DFT results

| crystal | space group | system | functional | result | measured |
|---|---|---|---|---|---|
| α-Ge | - | - | DFT-LDA | E − E_lonsdaleite -17.42 meV/atom | - |
| PdTe₂ | P3̄m1, trigonal | - | DFT (PBE) | volume per atom 25 Å³ per atom | volume 23.90 Å³/atom (113 K, diffraction) |
| MnWSb₂ | P3̄m1, trigonal | - | PET-OMat-S (machine-learned potential) | E_f 0.4 eV/atom | - |
| alpha-NiS | - | ε_biax = +1.2% in the (0001) plane | DFT-LDA | min. optical phonon freq. at Γ (imag. as negative) 82.18 cm-1 | - |
| Ni₄Cu₅Sn₃ | P3m1, trigonal | - | SevenNet-0 (machine-learned potential) | E_f -0.1 eV/atom | - |
| zinc-blende AlAs | F-43m | - | DFT (PBE) | mean high-frequency relative permittivity 9.592; zero-frequency electronic refractive index (directional average) 3.097; birefringence (n_e − n_o) 0.000 | electronic permittivity 8.16 (300 K), refractive index 3 (at 900 nm) |
| Cd2Ta2O7 | Fd-3m | -3% biaxial strain in the (001) plane | CHGNet 0.3.0 (machine-learned potential) | volume per atom 13 Å³ per atom | unstrained Cd2Ta2O7 (Fd-3m): volume 12.71 Å³/atom (diffraction) |
| GeSiO₄ | Cmmm, orthorhombic | ε_biax = -2% in the (100) plane | HSE06@PBE | calculated band gap 5.6 eV | - |